First-principles data

formula, space group, case, method, remark, result, expt.
24R-silicon carbide, "R3m, rhombohedral", "biaxial ε∥ = -0.5%, (0001) plane", PBEsol, -, calculated bandgap 1.6 eV, "unstrained SiC (24-layer polytype, R3m): band gap = 2.73 eV (the lowest indirect exciton gap, at an unstated temperature)"
Cr₃MoN₂, "Imm2, orthorhombic", using the Ti₃MoN₂ cell parameters, PBE, doubtful, DOS near EF (about ±0.2 eV) 0.846 states/eV per atom, -
ZrSiC₂, "R3m, rhombohedral", -, PBEsol, -, harmonic average of the effective mass of holes over crystal directions 0.892 m_0, -
C15 yttrium dialuminide, -, "biaxial ε∥ = +1%, (001) plane", PBEsol, without LO-TO splitting, top zone-centre optical mode 384 cm⁻¹, -
BaFe₄Sn₂, "I4/mcm, tetragonal", -, PBE, -, highest spin moment of any atom 2.420 μB, -
RhCu, P-6m2, -1% biaxial strain in the (0001) plane, SCAN, "doubtful: the run may have ended in a false, metastable or unconverged electronic or spin state", net magnetic moment μ 0.0 μ_B/atom, -
rock-salt hafnium carbide, -, "biaxial ε∥ = -3%, (110) plane", PBE, -, lowest optical-branch frequency at the BZ center (negative for an imaginary mode) 428.6 cm⁻¹, -
ordered CdSe₀.₅Te₀.₅, "P3m1, trigonal", "biaxial ε∥ = +2.25%, (0001) plane", bond-order (force field), -, lowest optical-branch frequency at the BZ center (negative for an imaginary mode) 56.75 cm⁻¹, -
tin niobate (SnNb₂O₆), "R3, rhombohedral", -, MACE-MPA-0 (machine-learned potential), -, lowest optical-branch frequency at the BZ center (negative for an imaginary mode) -60.59 cm⁻¹, -
K₂BiSbO₆, "R3, rhombohedral", "biaxial ε∥ = -1.5%, (101̄0) plane", PBE, -, energy difference ΔE with respect to the unstrained lattice 2.669 meV/atom; average in-plane stress (tensile positive) -1.500 GPa, -
tetragonal strontium hafnate, -, "biaxial ε∥ = +4.5%, (001) plane", HSE06@PBE, -, calculated bandgap 5.6 eV, "unstrained SrHfO3 (cubic perovskite, Pm-3m): band gap = 6.1 eV"
Y₂PtZn, "P4/mmm, tetragonal", -, r2SCAN, without LO-TO splitting, top zone-centre optical mode 188 cm⁻¹, -
Sr₂CuO₂Br₂, "I4/mmm, tetragonal", +2.25% strain applied along the [001] axis, r²SCAN+D3(BJ), -, atomic volume 20 Å³ per atom, unstrained Sr2CuO2Br2 (I4/mmm): volume = 19.50 Å³/atom (diffraction)
LaBiAl2O6, Imm2, -, MACE-MPA-0 (machine-learned potential), -, atomic volume 11 Å³ per atom, -
InAlO₃, "R3c, rhombohedral", "biaxial ε∥ = +1.5%, (112̄0) plane", PBEsol, -, unit-cell parameter a 5.199 angstrom; cell parameter along the c axis 13.57 angstrom; volumetric mass density 6.028 g/cc; ⟨dNN⟩ 1.943 angstrom; d_min(O–first shell) 1.893 angstrom; distance from O to its farthest first-shell neighbor 2.291 angstrom, -
PtZrTiS₆, -, "freestanding sheet, +3% in-plane biaxial strain", r2SCAN, -, harmonic average of the effective mass of holes over crystal directions 0.512 m_0; energy difference ΔE with respect to the unstrained lattice 15.52 meV/atom; avg. in-plane σ2D (tension > 0) 2.321 N/m, -